{"compound": "tetragonal SmCd3", "space_group": "No. 139", "method": "r2SCAN", "crystal density [g/cm3]": 8.43, "formation energy ΔE_cp relative to the most competing phases [meV/atom]": 56, "DOS at E_F [per eV per atom]": 0.53}
{"compound": "FeTiS2", "space_group": "P-3m1", "system": "no spin", "method": "PBE", "E_form [eV atom⁻¹]": -0.9}
{"compound": "2H-LiNbSe2", "space_group": "No. 194", "method": "r²SCAN+rVV10", "crystal density [g/cm3]": 5.94, "formation energy ΔE_cp relative to the most competing phases [meV/atom]": -75, "atomisation energy per atom [eV atom⁻¹]": 4.69}
{"compound": "monoclinic W3Te2S4", "space_group": "No. 8", "method": "r²SCAN+D4", "net magnetic moment μ [μB/atom]": 0.0}
{"compound": "GaSbSe3", "space_group": "Pnma", "method": "r²SCAN+rVV10", "net magnetic moment μ [μB/atom]": 0.0}
{"compound": "cubic K2SiF6", "space_group": "Fm-3m", "experiment": "formation enthalpy -2966 kJ/mol (cubic)", "method": "r²SCAN+rVV10", "E_form [eV atom⁻¹]": -3.5}
{"compound": "orthorhombic LuY2O4I", "space_group": "No. 36", "method": "PBEsol, harmonic", "lowest Γ-point optical phonon frequency (PBEsol, negative if imaginary) [cm-1]": 53, "GGA-PBEsol frequency of the top Gamma-point phonon excluding the LO shift [cm-1]": 573, "lowest phonon frequency at cell-doubling q-points (PBEsol, negative if imaginary) [cm-1]": 33, "most negative phonon frequency (PBEsol, 0 if no imaginary modes) [cm-1]": 0, "upper edge of the PBEsol phonon spectrum [cm-1]": 618, "⟨ω_ph⟩ from PBEsol [cm-1]": 278}
{"compound": "LiMg3GaO5", "space_group": "C2/m", "method": "HSE06", "net magnetic moment μ [μB/atom]": 0.0}
{"compound": "alpha-ZrNI", "space_group": "Pmmn", "method": "rev-vdW-DF2", "net magnetic moment μ [μB/atom]": 0.0}
{"compound": "Na4Si5N8", "space_group": "P21212", "method": "r2SCAN", "E_form [eV atom⁻¹]": -1.0}
{"compound": "orthorhombic K3NbO2(O2)2", "space_group": "No. 42", "method": "r²SCAN+rVV10", "computed E_gap [eV]": 4.2}
{"compound": "orthorhombic InAlSnCl6", "space_group": "No. 33", "method": "r2SCAN", "crystal density [g/cm3]": 2.13, "formation energy ΔE_cp relative to the most competing phases [meV/atom]": 36, "atomisation energy per atom [eV atom⁻¹]": 3.29}
{"compound": "monoclinic silicon diphosphide", "space_group": "No. 5", "method": "r²SCAN+rVV10", "E_form [eV atom⁻¹]": 0.0}
{"compound": "triclinic LiZnVF7", "space_group": "No. 2", "system": "element: Li", "method": "r²SCAN+U", "avg. E_bind of Li in the lattice [eV atom⁻¹]": 5.07, "average voltage for full Li extraction [V]": 5.07, "(V_filled − V_empty)/V_empty for Li insertion [%]": -8.2, "energy of the fully Li-extracted structure relative to competing phases [meV/atom]": 56, "E_hull after complete Li extraction [meV/atom]": 56}
{"compound": "NiFeCrO4", "space_group": "Imma", "method": "PBE", "E_form [eV atom⁻¹]": -1.4}
{"compound": "rhombohedral InCrO3", "space_group": "No. 161", "method": "PBEsol", "E_form [eV atom⁻¹]": -1.8}
{"compound": "rhombohedral AcVF6", "space_group": "No. 148", "method": "r²SCAN+rVV10", "volume [A^3/atom]": 12}
{"compound": "monoclinic NaNiRuO4", "space_group": "No. 6", "method": "r²SCAN+U", "volume [A^3/atom]": 12}
{"compound": "tetragonal SrAgBi2", "space_group": "No. 139", "method": "r²SCAN+rVV10", "volume [A^3/atom]": 29}
{"compound": "orthorhombic RbMgPdF5", "space_group": "No. 74", "method": "r²SCAN+rVV10", "crystal density [g/cm3]": 4.37, "formation energy ΔE_cp relative to the most competing phases [meV/atom]": 23, "atomisation energy per atom [eV atom⁻¹]": 4.23}
{"compound": "orthorhombic ScRuZn", "space_group": "No. 63", "method": "r2SCAN", "bulk modulus B_0 [GPa]": 140}
{"compound": "RbFeF3", "space_group": "Cmmm", "experiment": "RbFeF3 (Pm-3m): ordered moment 4.6 μB (for Fe); RbFeF3 (phase not stated): saturation moment per atom 0.103 μB (1.46 K, weak spontaneous moment)", "method": "r²SCAN+U", "highest magnetic moment on any atom [Bohr magnetons]": 3.49, "μ_0M_s [T]": 0.00, "energy gain of the FM state over the most stable alternative spin configuration [meV per magnetic atom]": -37}
{"compound": "hexagonal Al5C3N", "space_group": "No. 186", "experiment": "volume 11.22 Å³/atom (diffraction)", "method": "PBE", "volume [A^3/atom]": 12}
{"compound": "orthorhombic IrSbS", "space_group": "No. 29", "method": "vdW-DF3-opt2", "net magnetic moment μ [μB/atom]": 0.0}
{"compound": "orthorhombic CsBaFe4As4", "space_group": "No. 65", "method": "r2SCAN", "net magnetic moment μ [μB/atom]": 0.0}
{"compound": "rhombohedral LiCr3O6", "space_group": "No. 146", "method": "r²SCAN+U", "crystal density [g/cm3]": 4.60, "DOS at E_F [per eV per atom]": 0.403}
{"compound": "monoclinic AlMoO4", "space_group": "No. 12", "method": "r2SCAN", "volume [A^3/atom]": 10}
{"compound": "monoclinic PaOF3", "space_group": "No. 5", "method": "r²SCAN+rVV10", "E_form [eV atom⁻¹]": -4.0}
{"compound": "tetragonal KLi2Eu2H6", "space_group": "No. 139", "method": "r2SCAN", "highest magnetic moment on any atom [Bohr magnetons]": 6.69, "μ_0M_s [T]": 1.16, "absolute DOS spin polarization at E_F [%]": 99, "energy gain of the FM state over the most stable alternative spin configuration [meV per magnetic atom]": 0.0}
{"compound": "monoclinic NaCu4S4", "space_group": "No. 10", "method": "r2SCAN", "net magnetic moment μ [μB/atom]": 0.0}
{"compound": "tetragonal Ba2Pa2O7", "space_group": "No. 139", "method": "r2SCAN", "E_form [eV atom⁻¹]": -3.6}
{"compound": "orthorhombic Cs2NiAs2", "space_group": "No. 62", "method": "r2SCAN", "E_form [eV atom⁻¹]": -0.5}